cubic antiperovskite Cu3PdN by SevenNet-0 (machine-learned potential) => mean atomic volume 11.7 Å^3/atom
rock-salt LiCl in Fm-3m, +1% biaxial strain in the (001) plane by PBEsol => mean atomic volume 16.5 Å^3/atom [experimental value: unstrained LiCl (Fm-3m): volume = 17.00 Å³/atom (diffraction)]
Sr2GeCrO6 in P-3m1, No. 164 by SevenNet-l3i5 (machine-learned potential) => mean atomic volume 13.1 Å^3/atom
Y2InGaS6 in P-6m2 by LDA => mean atomic volume 22.7 Å^3/atom
Ti4ZnPbC2 in P-6m2, No. 187, under uniaxial strain of -3% in the [11-20] direction by MACE-MPA-0 (machine-learned potential) => mean atomic volume 14.6 Å^3/atom
Ti4CN3 in R-3m, +0.75% biaxial strain in the (0001) plane by GFN1-xTB (tight binding) => mean atomic volume 9.4 Å^3/atom
BaSr2Ta3O9 in Cmmm, No. 65 by MACE-MPA-0 (machine-learned potential) => mean atomic volume 13.6 Å^3/atom
KMgBi in P4/nmm, No. 129 by PBEsol+SOC => mean atomic volume 33.2 Å^3/atom
RuTaCN in P63mc, No. 186 by SevenNet-l3i5 (machine-learned potential) => mean atomic volume 12.0 Å^3/atom
η-AuSn4 in Ccce by SevenNet-0 (machine-learned potential) => mean atomic volume 26.5 Å^3/atom [experimental value: AuSn4 (Aea2): volume = 24.84 Å³/atom (diffraction)]
Ge2SnTiO6 in R3m, No. 160 by PBEsol => mean atomic volume 12.8 Å^3/atom
2H-GaAs by LDA => mean atomic volume 22.3 Å^3/atom [experimental value: GaAs (F-43m): volume = 22.59 Å³/atom (diffraction)]
KNaFeF4 in I4mm by PET-OMat-S (machine-learned potential) => mean atomic volume 15.6 Å^3/atom
Al7P4As2Sb in Cm by PBE+D3(BJ) => mean atomic volume 22.3 Å^3/atom
NbCr4MoC6 in P-6m2, No. 187 by PBEsol => mean atomic volume 9.0 Å^3/atom
ordered HgSe0.5Te0.5 in R-3m, No. 166 by PBEsol => mean atomic volume 25.1 Å^3/atom